crystal & space group & case & method & remark & result & expt. \\
\hline
PbAs2S4 & R-3m & - & rev-vdW-DF2 & - & E_form -0.29 eV/atom & - \\
C4H6N4O3S2 & P-1 & - & PET-MAD-S 1.6+D3(BJ) (machine-learned potential) & - & cell volume per atom 10.6 Å3/atom & volume 10.81 Å³/atom (100 K, diffraction) \\
AuBa2BrSe2 & R-3m & - & DFT-r2SCAN & - & crystallographic density D_x 5.011 g/cm3; mean nearest-neighbor separation 2.866 angstrom; cell parameter a 5.503 angstrom; c-axis length 26.89 angstrom; mean first-shell distance ⟨R⟩ for the Se site 2.405 angstrom & - \\
CaP4TiY2 & P2/m & - & DFT-r2SCAN & - & density of states within about 0.2 eV of the Fermi energy 0.148 states/eV per atom & - \\
NdS3 & Cmcm & - & rev-vdW-DF2 & - & cell volume per atom 20.4 Å3/atom & - \\
Al2GaMg & I-4m2 & - & DFT-r2SCAN & - & crystallographic density D_x 3.563 g/cm3; mean nearest-neighbor separation 2.897 angstrom; cell parameter a 4.096 angstrom; c-axis length 8.221 angstrom; ⟨d⟩ from the Al site to its 12 NNs 2.900 angstrom & - \\
NbO4Tl & P2/c & - & SevenNet-0 (machine-learned potential) & - & lowest q = 0 optical phonon frequency ν_opt (minus sign if imaginary) 68.70 1/cm & - \\
Ga3Hf4Nb & I4/mmm & lattice fixed to that of Ti4NbGa3 & DFT-r2SCAN & - & mean nearest-neighbor separation 2.715 angstrom; ⟨d⟩ from the Hf site to its 14 NNs 2.931 angstrom & - \\
strontium peroxide (SrO2) & I4/mmm & at 12 GPa & PET-OMAD-S (machine-learned potential) & - & cell volume per atom 12.2 Å3/atom & SrO2 (I4/mmm) at ambient pressure: volume 13.76 Å³/atom (diffraction) \\
Al5CoTi3W & P4mm & - & N12 & doubtful: it includes the strain energy of another functional's geometry & E_form -0.36 eV/atom & - \\
D019 Co3Mo & - & (0001) biaxial strain, ε = +0.5% & DFT-r2SCAN & - & density of states within about 0.2 eV of the Fermi energy 0.684 states/eV per atom; spin polarization near the Fermi level 20.34 %; largest atomic spin magnetic moment 0.830 Bohr magnetons & - \\
CaCd4Sr5 & P4/mmm & - & DFT-PBEsol & - & density of states within about 0.2 eV of the Fermi energy 0.803 states/eV per atom & - \\
Co2IrNi2Si10 & R3m & - & MACE-MPA-0 (machine-learned potential) & - & elastic stiffness constant C44 53.00 GPa; Poisson's ratio (Hill) 0.365; polycrystalline longitudinal sound velocity 6.602 km/s; shear sound speed (polycrystalline) 3.044 km/s; θ_D^el 427.4 K & - \\
AlAuHf2 & I4/mmm & - & DFT-PBEsol & - & cell volume per atom 18.2 Å3/atom & - \\
Al2AsN & R-3m & - & PET-OMat-S (machine-learned potential) & - & E_form -0.20 eV/atom & - \\
AlPd2 & C2/m & - & HISS & - & cell volume per atom 14.4 Å3/atom & - \\
AgScTe2 & I-42d & - & PET-OMat-S (machine-learned potential) & - & bulk modulus K 35 GPa & - \\
Co3RhSc4 & P4/mmm & - & WC & doubtful: it includes the strain energy of another functional's geometry & E_form -0.54 eV/atom & - \\
Al2InN2Sb & P3m1 & - & AM05 & - & density of states within about 0.2 eV of the Fermi energy 0.224 states/eV per atom & - \\
FeIr2V & Pmmm & - & DFT-PBEsol & - & bulk modulus K 268 GPa & - \\
CoHf5Ir4 & P4/mmm & - & DFT-PBEsol & not the ground state & cell volume per atom 16.8 Å3/atom & - \\
As3GaIn4Sb2 & Cm & (100) biaxial strain, ε = -0.5% & DFT-HSE06 & - & calculated lowest direct band-gap energy E_dir 0.209 eV & - \\
ZnSnGeO5 & C2/c & - & SevenNet-l3i5 (machine-learned potential) & - & lowest q = 0 optical phonon frequency ν_opt (minus sign if imaginary) -32.52 1/cm & - \\
TlPtBiO6 & P312 & - & PET-MAD-S 1.6 (machine-learned potential) & - & cell volume per atom 13.2 Å3/atom & - \\
C3H3N7O3 & P-1 & (100) biaxial strain, ε = +0.8% & HSE06+D3 & - & cell parameter a 5.086 angstrom; length of lattice vector b 7.818 angstrom; c-axis length 9.483 angstrom; crystallographic density D_x 1.727 g/cm3; mean nearest-neighbor separation 1.192 angstrom; minimum first-shell distance around H 1.027 angstrom & - \\
Co3Ru4Cu5 & P3m1 & - & DFT-PBEsol & - & bulk modulus K 223 GPa & - \\
BaBiBrCa & R-3m & -4.5% strain applied along the [1-100] axis & PET-OMAD-S (machine-learned potential) & - & cell volume per atom 37.9 Å3/atom & - \\
InPd3Sb6Sn2 & R-3 & - & MACE-MPA-0 (machine-learned potential) & - & elastic stiffness constant C44 17.01 GPa; Poisson's ratio (Hill) 0.382; polycrystalline longitudinal sound velocity 3.383 km/s; shear sound speed (polycrystalline) 1.479 km/s; θ_D^el 169.5 K & - \\
C6FI2N3O6 & C2 & at 0.5 GPa & r2SCAN+D3(BJ) & - & cell volume per atom 15.5 Å3/atom & - \\
Cs2PdSe2 & Immm & - & SevenNet-l3i5+D3(BJ) (machine-learned potential) & - & cell volume per atom 32.2 Å3/atom & - \\
InSSbSe2 & P3m1 & +0.5% strain applied along the [11-20] axis & rev-vdW-DF2 & - & hole effective mass (harmonic mean over directions) 0.446 m₀; median optical transition energy E_med 2.852 eV; strain energy E_s 0.103 meV/atom; uniaxial stress σ (positive in tension) 0.285 GPa & - \\
Ag2CdGeS3Se & Cm & - & GW (G0W0@HSE06) & - & calculated lowest direct band-gap energy E_dir 1.631 eV & - \\